First-principles data

PBEsol gives HfZrGeTiO$_8$ (I$\bar{4}$) a lattice constant a of 4.902 Å and a lattice constant c of 10.44 Å. PBE predicts that Nb2MoCN2 (P-6m2) has an average volume per atom of 11 Å3/atom. PBE gives BaSrHfTiO6 (F-43m) a lattice constant a of 8.155 Å. PBEsol predicts that HfWCN (P3m1) has a mean density of states in a window of roughly ±0.4 eV centred on E$_F$ of 0.366 states/eV per atom. r2SCAN predicts that Zr substituting for Sc in ScCuSTe (Pmm2) (1 in 8) (remark: doubtful: the moment doesn't fit the electron count, so bands are partly filled on this k-mesh) has a total spin moment per cell of 0.778 μB and a maximum site-projected spin moment of 0.241 μB. As measured, GaTe0.5Se0.5 (alloy, monoclinic, C2/m) has a band gap of 1.8 eV (nanostructure, photoluminescence). HSE06@PBE gives a nanosheet of Ga$_2$TeSe (R3m) (layer count 3) a calculated smallest direct gap of 1.234 eV. HSE06@PBE predicts that the (110) surface of BeZnO2 (I-42d) (6.1 Å film) has an IP of 7.7 eV. revTPSS gives MnTiP$_2$ (P$\bar{3}$m1) a mean density of states in a window of roughly ±0.4 eV centred on E$_F$ of 0.662 states/eV per atom, a spin polarization around the Fermi energy of -14.87 % and a maximum site-projected spin moment of 2.542 μB. MACE-MPA-0+D3(BJ) (machine-learned potential) predicts that the chalcopyrite lithium indium ditelluride(110) surface (9.2 Å thick film) has a surface formation energy of 0.4 J/m2. PBEsol predicts that SrSnP (P4/nmm) has an E$_f$ of -0.8 eV per atom. PET-OMAD-S (machine-learned potential) gives the HfTiN(010) surface (Cmmm) (15.1 Å thick film) a surface formation energy of 2.4 J/m2. PBE+D3(BJ) predicts that the wurtzite copper monochloride(11$\bar{2}$0) surface (P6$_3$mc) (5.7 Å thick film) (remark: doubtful: it includes the strain energy of another functional's geometry) has a surface formation energy of 0.2 J/m2. PET-OMAD-S (machine-learned potential) gives the TaCo$_2$Al(110) surface (P4/mmm) (5.9 Å thick film) a surface formation energy of 2.4 J/m2. SevenNet-l3i5 (machine-learned potential) gives the CaFCl(11$\bar{2}$0) surface (P6$_3$/mmc) (7.9 Å thick film) a surface formation energy of 0.4 J/m2. PET-MAD-S 1.6 (machine-learned potential) predicts that Mg substituting for Cu in CuCd2GaS4 (I-42m) (1 in 5) has a substitutional energy of -1.9 eV. PBE gives a Cl$_{S}$ center in a sheet of Ta$_4$SeS (1-in-4 replacement) a lattice constant a of 3.349 Å, a distance between the outermost atomic planes of 8.205 Å, an average distance from the impurity site to the 5 nearest atoms of 3.090 Å and a ΔA$_{atom}$/A$_{atom}$ of -0.767 %. PET-OMat-S+D3(BJ) (machine-learned potential) predicts that Ge$_3$Si$_3$N$_8$ (P$\bar{6}$) has an average volume per atom of 11 Å3/atom. PBEsol gives the chromium(III) tantalate(110) surface (I4$_1$md) (4.7 Å thick film) a CBM depth below vacuum of 5.0 eV. WC predicts that a Zn$_{Cd}$ center (site 4 of 4) in Cd$_2$HgTe$_3$ (Pm) (1-in-8 replacement) (remark: doubtful: it includes the strain energy of another functional's geometry) has a substitutional energy of 0.0 eV. LDA predicts that a Va$_{Al}^{×}$ center (next to 8 Al, 2 Nb and 2 Ta) in TaNbAl$_6$ (C2/m) (24-atom cell, chemical potentials of the pure elements) (remark: doubtful: it includes the strain energy of another functional's geometry) has a ΔE$_f$ of 2.5 eV. SevenNet-l3i5 (machine-learned potential) predicts that the V$_2$RuFe(110) surface (P4/mmm) (8.3 Å thick film) has a surface formation energy of 2.1 J/m2. HSE03 gives a nanosheet of TiPS$_3$ (R$\bar{3}$) (layer number N = 1) (remark: doubtful) a maximum site-projected spin moment of 1.080 μB. r2SCAN predicts that MoRu (Pm$\bar{3}$m) has a magnetic moment of 0.7 μB/atom. PBEsol predicts that a neutral Si vacancy in ZrSiO4 (Imm2) (36-atom cell) has a mean outward NN displacement Δr around the defect of -0.267 Å and a largest atomic shift in the host crystal of 1.946 Å.